DFT results

LDA predicts that the Co-Fe-Al compound Co$_2$FeAl in Fm$\bar{3}$m, #225 (uniaxial strain ε = -2.4% along [001]) has a V/N of 10.7 Å³ per atom.
PET-MAD-S 1.6 (machine-learned potential) gives cadmium germanide (Cd$_2$Ge) in Fm$\bar{3}$m, #225 a V/N of 23.1 Å³ per atom.
r²SCAN predicts that Ag2ZnSiS4 in Pc has a V/N of 20.8 Å³ per atom.
rVV10 gives Sn$_3$S$_2$Se$_4$ in Cm, #8 a V/N of 25.9 Å³ per atom.
vdW-DF-C09 gives LaRu$_2$GeP in I4mm, #107 (ε$_{biax}$ = -1% in the (001) plane) a V/N of 17.4 Å³ per atom.
PBEsol predicts that ordered InP$_{0.6}$As$_{0.2}$Sb$_{0.2}$ in R3m, #160 has a V/N of 27.7 Å³ per atom.
SevenNet-l3i5 (machine-learned potential) gives B$_4$PAsSb$_2$ in I$\bar{4}$2m, #121 (ε$_{biax}$ = +1.5% in the (001) plane) a V/N of 15.4 Å³ per atom.
mBEEF gives the Zr-Cr-Ir compound Zr$_2$Cr$_3$Ir in R$\bar{3}$m, #166 a V/N of 14.9 Å³ per atom.
PBEsol predicts that hafnium niobium tantalum carbide (HfNbTa$_2$C$_4$) in P2/m, #10 has a V/N of 11.2 Å³ per atom.
r²SCAN gives FrCs3Br4 in Cmmm a V/N of 49.8 Å³ per atom.
PBEsol predicts that B-V2O5 in C2/c (+1.5% biaxial strain in the (010) plane) has a V/N of 10.3 Å³ per atom. Experiment gives unstrained V2O5 (Pmmn) a volume of 12.91 Å³/atom (diffraction).
r²SCAN+rVV10 gives ZrTi2SSe5 in P3m1 a V/N of 22.8 Å³ per atom.
SCAN predicts that MoAgGa2 in P4/mmm has a V/N of 15.2 Å³ per atom.
HSE06 predicts that Tl$_2$MoO$_2$S$_2$ in C2/c, #15 has a V/N of 26.2 Å³ per atom.
LDA predicts that HfTa$_2$S$_5$Se in P3m1, #156 has a V/N of 19.1 Å³ per atom.
PBEsol predicts that ZrTiGe2O8 in Immm (at 5 GPa) has a V/N of 10.3 Å³ per atom.
PET-OMAD-S (machine-learned potential) gives the Cu-Au-Ag-Sn compound CuAu$_2$Ag$_6$Sn$_3$ in C2/m, #12 a V/N of 17.8 Å³ per atom.
PBEsol predicts that the Mn-Mo-Co compound Mn$_3$MoCo$_4$ in I4/mmm, #139 (remark: doubtful) has a V/N of 11.0 Å³ per atom.
r²SCAN+rVV10 predicts that strontium zirconium oxide (SrZrO$_3$) in Imma, #74 has a V/N of 13.8 Å³ per atom. As measured, SrZrO3 (Pnma) has a volume of 13.79 Å³/atom (diffraction).
OFR2 gives the Pt-Au compound Pt$_2$Au in I4/mmm, #139 a V/N of 15.8 Å³ per atom.
rev-vdW-DF2 gives gold sulfide (AuS) in C2/m, #12 (ε$_{biax}$ = -2.25% in the (100) plane) a V/N of 21.6 Å³ per atom.
HSE06 gives AgGaSeTe in Cc, #9 a V/N of 27.9 Å³ per atom.
PBEsol gives ordered In$_{0.5}$Al$_{1.5}$NP in P3m1, #156 a V/N of 16.4 Å³ per atom.
PBEsol gives the Nb-Mo compound Nb$_5$Mo in Cmmm, #65 a V/N of 17.1 Å³ per atom.
PBEsol predicts that barium titanium tin oxide (Ba$_2$TiSnO$_6$) in Fm$\bar{3}$m, #225 has a V/N of 13.3 Å³ per atom.
HSE06 predicts that LuTaS4 in P2/c has a V/N of 21.2 Å³ per atom.
HSE06 predicts that francium ruthenium fluoride (FrRuF$_6$) in R$\bar{3}$, #148 has a V/N of 20.4 Å³ per atom.
LDA gives lithium scandium carbide (LiScC) in F$\bar{4}$3m, #216 (uniaxial strain ε = -1% along [111]) a V/N of 11.8 Å³ per atom.
r²SCAN predicts that magnesium zirconium nitride (MgZrN$_2$) in R$\bar{3}$m, #166 (pressure: 5 GPa) has a V/N of 11.2 Å³ per atom.
HSEsol gives magnesium yttrium nickel phosphide (MgYNi$_2$P$_2$) in P$\bar{3}$m1, #164 a V/N of 15.1 Å³ per atom.
PBEsol gives InB$_4$N$_5$ in Imm2, #44 a V/N of 7.3 Å³ per atom.
optB86b-vdW gives the Lu-Ti-Al compound LuTiAl$_6$ in P$\bar{6}$m2, #187 a V/N of 17.0 Å³ per atom.